Computed values

Mg2ScSn (P4/mmm), +2.4% biaxial strain in (001), no Poisson relaxation; hybrid DFT (HSE06); electronic density of states near the Fermi level (within about 0.2 eV) 0.306 states/eV per atom; Fermi velocity averaged over the Fermi surface 7.781 10⁵ m/s; strain-induced change in total energy 12.21 meV per atom; average in-plane stress (tensile positive) 3.455 GPa
La6MoO12 (R-3), +1.5% biaxial strain in (10-10), no Poisson relaxation; hybrid DFT (HSE06); theoretical smallest direct gap 3.787 eV
TlScF6 (R-3), +2.4% uniaxial deformation along [0001]; DFT (r2SCAN); static dielectric constant κ 8.5
Ti2CoGe (F-43m); RPA@PBEsol (remark: doubtful: it includes the strain energy of another functional's geometry); enthalpy of formation -0.21 eV/atom
Cd3Hg2S4Te (Imm2), -1.5% biaxial strain in the (100) plane; DFT (r2SCAN); volume per atom 27.0 Å3/atom
Cu2InGaTe2Se2 (P1); HISS; theoretical smallest direct gap 1.611 eV; harmonic average of the effective mass of holes over crystal directions 0.272 mₑ
Cu2ZrSeS2 (Cm); DFT (r2SCAN); volume per atom 19.7 Å3/atom
Sn3TaC (Pm-3m); HISS; theoretical E_gap 0.00 eV
Al3AsSb2 (Pmm2); HSEsol; theoretical smallest direct gap 1.217 eV; harmonic average of the effective mass of holes over crystal directions 0.294 mₑ
ScZrLiZn (P4mm); hybrid DFT (HSE06) (remark: doubtful: it includes the strain energy of another functional's geometry); enthalpy of formation -0.02 eV/atom
KYS2 (R-3m); PET-OMat-S (machine-learned potential); volume per atom 26.2 Å3/atom [experimental value: volume = 25.54 Å³/atom (293 K, diffraction)]
Cs2Na2CdP2 (R-3m); DFT (r2SCAN) (remark: doubtful); harmonic average of the effective mass of holes over crystal directions 1.866 mₑ